Calculated properties

PBE+D3 gives Mg3ZnS4 (Cmmm) (remark: without LO-TO splitting) a highest zone-center phonon frequency of 354 cm-1. PBEsol gives Li2TaSbO6 (R3) (+4.5% shear strain between [0001] and [11-20]) (remark: without LO-TO splitting) a highest zone-center phonon frequency of 850 cm-1. PET-OMat-S (machine-learned potential) gives Hg3SSeTe (Imm2, No. 44) (remark: without LO-TO splitting) a highest zone-center phonon frequency of 200 cm-1. WC gives NbP (I41md, No. 109) (-3% uniaxial strain along [110], other dimensions held) (remark: without LO-TO splitting) a highest zone-center phonon frequency of 413 cm-1. Measurements on unstrained NbP (non-centrosymmetric body-centred tetragonal (NbAs type), I41md) find a highest zone-centre phonon of 389.2 cm⁻¹ (single crystal, 300 K, polarized micro-Raman). EAM (force field) predicts that NiAl3 (I4/mmm, No. 139) (remark: without LO-TO splitting) has a highest zone-center phonon frequency of 300 cm-1. MACE-MPA-0 (machine-learned potential) gives ZnAl2O4 (Fd-3m, No. 227) (on the lattice of CdAl2O4) (remark: without LO-TO splitting) a highest zone-center phonon frequency of 640 cm-1. Experimentally, unstrained ZnAl2O4 (Fd-3m) has a highest zone-centre phonon of 758 cm⁻¹ (single crystal, Raman). PBEsol predicts that cubic PbMoO3 (at 6 GPa) (remark: without LO-TO splitting) has a highest zone-center phonon frequency of 630 cm-1. PET-MAD-S 1.6 (machine-learned potential) gives PtPdSi (F-43m, No. 216) (remark: without LO-TO splitting) a highest zone-center phonon frequency of 313 cm-1. MACE-MPA-0 (machine-learned potential) predicts that Ti2Co3Ag (R-3m, No. 166) (remark: without LO-TO splitting) has a highest zone-center phonon frequency of 336 cm-1. PET-OMat-S (machine-learned potential) predicts that HfZr2Ga (Fm-3m) (remark: without LO-TO splitting) has a highest zone-center phonon frequency of 165 cm-1. SevenNet-0 (machine-learned potential) gives ZrGe2O6 (C222, No. 21) (remark: without LO-TO splitting) a highest zone-center phonon frequency of 966 cm-1. PET-MAD-S 1.6 (machine-learned potential) gives HgAgBr2 (R3m, No. 160) (remark: doubtful: it relaxed to a cell whose proportions differ from the given one's by over 8%; without LO-TO splitting) a highest zone-center phonon frequency of 157 cm-1.